First-principles data

| Formula | Symmetry | System | experimental value | Functional | Remark | Result |
|---|---|---|---|---|---|---|
| Pt₃Pd₄NiSi₈ | Pm, monoclinic | - | - | DFT (LDA) | - | formation energy -0.67 eV/atom |
| Ti₃Sn | Pm3̄m, cubic | +1.5% uniaxial strain along [001] | - | DFT (PBE) | - | volume 18.1 Å³/atom |
| BaAl₂HfO₆ | P4/mmm, tetragonal | at 2.5 GPa | - | DFT (PBE) | - | electron effective mass 0.55 m_e |
| BiPS3 | - | sheet | - | DFT (PBE) | - | electron affinity 5.29 eV |
| HgIn₂Te₄ | C2, monoclinic | - | HgIn2Te4 (I-4): volume 33.81 Å³/atom (diffraction) | DFT (PBEsol) | - | volume 34.4 Å³/atom |
| Ba₂ZrTiO₆ | P4/mmm, tetragonal | -2% biaxial strain in the (110) plane | - | DFT (PBEsol) | - | electron effective mass 0.58 m_e |
| Si₆GeC₅ | P31m, trigonal | +3% uniaxial strain along [11-20] | - | PBEsol+D3(BJ) | - | electron effective mass 0.31 m_e |
| Sn₂PbSi | Pmm2, orthorhombic | - | - | DFT (LDA) | - | volume 30.2 Å³/atom |
| chalcopyrite CuGaSe2 | I-42d | - | band gap 1.63 eV | PBE0 | - | calculated smallest direct gap 1.971 eV |
| CrAlB₃ | Cm, monoclinic | -2% biaxial strain in the (001) plane | - | MACE-MPA-0 (machine-learned potential) | - | volume 8.7 Å³/atom |
| CuCo | P3m1 | - | - | DFT (PBE) | - | volume 11.4 Å³/atom |
| ordered Cd₀.₆₂₅Zn₀.₃₇₅S | Cm, monoclinic | - | - | HSE06@PBE | - | calculated smallest direct gap 2.155 eV |
| Cd4Sb2O | I4/mmm | - | - | RPBE | - | density of states within about 0.2 eV of the Fermi level 0.258 states/eV per atom |
| PtCuAl₄ | Cmmm, orthorhombic | at 6 GPa | - | DFT (PBEsol) | - | volume 15.9 Å³/atom |
| Rh₃Si₂ | P3̄m1, trigonal | -1.5% biaxial strain in the (10-10) plane | - | DFT (PBE) | - | calculated band gap 0.00 eV |
| TiCr₃Se₆ | R3, rhombohedral | - | - | DFT (PBEsol) | doubtful | largest spin moment on one atom 2.430 μB |
| ZrSSe | P3m1, trigonal | +2.4% uniaxial strain along [11-20], other dimensions held | - | optB88-vdW | - | energy relative to the unstrained cell 5.194 meV/atom; uniaxial stress, positive in tension 2.792 GPa |
| ordered ZnS₀.₅Te₀.₅ | R3m, rhombohedral | +2.25% uniaxial strain along [0001], other dimensions held | - | Stillinger-Weber (force field) | without LO-TO splitting | highest zone-center phonon 411 cm-1 |
| ZrMoRu₂N₂ | P4mm, tetragonal | at 6 GPa | - | DFT (LDA) | - | change in volume -2.232 % |
| Sr₃HfZr₂O₉ | Cmmm, orthorhombic | - | - | DFT (PBEsol) | - | formation energy -3.35 eV/atom |
| Ti₄CN₃ | C2/m, monoclinic | -0.8% uniaxial strain along [100] | - | DFT (PBEsol) | - | longest distance from Ti to its first shell of neighbours 2.126 Å; mean transverse strain 0.197 % |
| EuSrHfZrO6 | F-43m | at 4 GPa | - | DFT (r2SCAN) | - | volume 13.7 Å³/atom |
| GeSi₂N₄ | Imma, orthorhombic | -0.8% biaxial strain in the (001) plane | - | DFT (PBEsol) | - | electron effective mass 0.32 m_e |
| BiSb3Se2Te4 | Pm | - | - | PET-MAD-S 1.6+D3(BJ) (machine-learned potential) | - | lowest optical phonon at the zone centre (negative if imaginary) 41.03 cm⁻¹ |
| ordered Hf₀.₅Ti₀.₅O₂ | I4̄m2, tetragonal | - | - | vdW-DF-cx | - | lowest optical phonon at the zone centre (negative if imaginary) -117.5 cm⁻¹ |
| zinc-blende InP | - | +2% biaxial strain in the (001) plane, other dimensions held | unstrained InP (zincblende, F-43m): band gap 1.41 eV (0 K) | SCAN | - | calculated smallest direct gap 0.695 eV |
| NaPAsI | P4mm | - | - | DFT (PBEsol) | - | calculated smallest direct gap 1.238 eV |
| Hf₂CN | R3̄m, rhombohedral | +3% biaxial strain in the (11-20) plane | - | DFT (PBE) | - | density of states within about 0.2 eV of the Fermi level 0.243 states/eV per atom; mean Fermi velocity 8.492 10⁵ m/s; energy relative to the unstrained cell 34.72 meV/atom; mean in-plane stress, positive in tension 14.89 GPa |
| MoN | P6₃/mmc, hexagonal | +0.8% biaxial strain in the (0001) plane | unstrained MoN (P63mc): volume 10.01 Å³/atom (diffraction) | DFT (PBE) | - | volume 10.2 Å³/atom |
| ordered Sn₀.₂₅Ge₀.₃₇₅Si₀.₃₇₅ | Cm, monoclinic | +1% uniaxial strain along [100] | - | DFT (PBE) | - | volume 25.5 Å³/atom |
| ordered Mg₀.₇₅Zn₀.₂₅Se | P6̄m2, hexagonal | - | - | DFT (PBEsol) | - | hole mass (harmonic mean over directions) 0.234 m_e; shear modulus (Hill average) 16.50 GPa; Young's modulus (Hill average) 44.96 GPa; elastic constant C11 77.00 GPa; elastic constant C12 61.30 GPa |
| MoReS₄ | P6̄m2, hexagonal | on the lattice of MoReSe4 | - | r2SCAN+rVV10 | - | density of states within about 0.2 eV of the Fermi level 0.423 states/eV per atom |